Calculated properties

DFT-PBE gives VRuGe in Ima2 a magnetic moment per atom of 0.20 Bohr magnetons per atom.
DFT-PBEsol predicts that Fe3Co2 in Fmmm ((100)-plane biaxial strain: -2%) has a magnetic moment per atom of 2.09 Bohr magnetons per atom.
rev-vdW-DF2 gives FeP (iron monophosphide) in Pnma (in the FeAs lattice) a magnetic moment per atom of 0.00 Bohr magnetons per atom.
LDA+U gives triphylite (lithium iron phosphate) (remark: not the ground state) a magnetic moment per atom of 0.57 Bohr magnetons per atom. In experiments on it, the saturation moment per atom is 0.6286 μB (orthorhombic olivine, single crystal, in a saturating field, 5 K, pulsed-field magnetization).
WC gives NiFe in Pm-3m a magnetic moment per atom of 1.73 Bohr magnetons per atom. In experiments on NiFe (alloy, Fm-3m), the saturation moment per atom is 1.64 μB (magnetic induction).
DFT-PBE gives CoRu3Si4 in Pm (4 GPa) a magnetic moment per atom of 0.06 Bohr magnetons per atom.
DFT-PBEsol predicts that alpha-Sr2VO4 has a magnetic moment per atom of 0.11 Bohr magnetons per atom.
optB88-vdW predicts that Pb2HfRuO6 in P4/mmm has a magnetic moment per atom of 0.14 Bohr magnetons per atom.
DFT-PBE predicts that CsCl-type iron monoaluminide ((110)-plane biaxial strain: +1%) has a magnetic moment per atom of 0.35 Bohr magnetons per atom.
DFT-r2SCAN gives CaLaRu2O6 in Fm-3m a magnetic moment per atom of 0.31 Bohr magnetons per atom.
DFT-PBEsol predicts that Nd2V2O7 in Fd-3m has a magnetic moment per atom of 0.73 Bohr magnetons per atom.
PBE+D3(BJ) gives Re4S5SeTe2 in P3m1 (at 2 GPa) a magnetic moment per atom of 0.02 Bohr magnetons per atom.
PW91 gives Ni3Pt in Pm-3m (in the Ni3Fe lattice) a magnetic moment per atom of 0.45 Bohr magnetons per atom. In the lab, unstrained Ni3Pt (Cu3Au type, Pm-3m) shows a saturation moment per atom of 0.415 μB (0 K, ordered state).
DFT-r2SCAN predicts that Ca4VNbO8 in Cmmm has a magnetic moment per atom of 0.00 Bohr magnetons per atom.
HSEsol gives RbYCr2O6 in P4/mmm (-3.6% uniaxial strain along [100], other dimensions held) a magnetic moment per atom of 0.40 Bohr magnetons per atom.
PBE+U gives Mg4MnO5 in R-3m ([0001] axis strained uniaxially by +1.6%) a magnetic moment per atom of 0.50 Bohr magnetons per atom.
DFT (LDA) gives a nanosheet of VTe2 (vanadium ditelluride) (in the MoTe2 lattice) a magnetic moment per atom of 0.22 Bohr magnetons per atom.
DFT-PBE gives CuMnSb in I-4m2 ([110] axis strained uniaxially by -1%) a magnetic moment per atom of 0.00 Bohr magnetons per atom.
DFT-PBEsol predicts that a nanosheet of TiPTe3 (remark: doubtful) has a magnetic moment per atom of 0.21 Bohr magnetons per atom.
DFT-PBE gives Fe (iron) in Fm-3m (ε_biax = +4.5% in the (110) plane, all other strains zero) a magnetic moment per atom of 2.15 Bohr magnetons per atom. As measured, unstrained Fe (bcc, Im-3m) has a saturation moment per atom of 2.2 μB.
DFT-PBE gives Fe3Co4Ni2Ge3 in P-3m1 a magnetic moment per atom of 1.18 Bohr magnetons per atom.
DFT-HSE06 predicts that HfVSe4 in Cmmm ([100] axis strained uniaxially by +3%) (remark: doubtful: the run may have ended in a false, metastable or unconverged electronic or spin state) has a magnetic moment per atom of 0.17 Bohr magnetons per atom.
DFT-PBEsol gives Co6Cu in R-3m (ε_biax = +2% in the (0001) plane, all other strains zero) a magnetic moment per atom of 1.39 Bohr magnetons per atom.
DFT-PBE gives a nanosheet of CrTe2 (chromium ditelluride) (uniaxial strain εyy = +1%, y in-plane and ⊥ shortest lattice vector) a magnetic moment per atom of 0.80 Bohr magnetons per atom.
PW91 gives a nanosheet of CoBrCl (strained +1.5% along both in-plane axes) a magnetic moment per atom of 1.00 Bohr magnetons per atom.
DFT-r2SCAN gives Sr2ScReO6 in Fm-3m (+2.25% biaxial strain in the (001) plane) (remark: doubtful) a magnetic moment per atom of 0.20 Bohr magnetons per atom.
DFT-PBEsol predicts that Fe5Co4Pd in P4/m (-2.4% axial strain along [110] at fixed cross-section) has a magnetic moment per atom of 2.09 Bohr magnetons per atom.
PBE+U predicts that LuCrO3 (lutetium chromite) in R-3c has a magnetic moment per atom of 0.00 Bohr magnetons per atom.
DFT-PBE predicts that TiRuO4 in Cmmm ((100)-plane biaxial strain: +1.5%) has a magnetic moment per atom of 0.24 Bohr magnetons per atom.
optB88-vdW predicts that TiVO4 in Cmmm has a magnetic moment per atom of 0.17 Bohr magnetons per atom.
DFT-PBE predicts that B2 MnNi has a magnetic moment per atom of 2.19 Bohr magnetons per atom.
DFT-PBE predicts that La2RuCuSb4 in P-4m2 has a magnetic moment per atom of 0.04 Bohr magnetons per atom.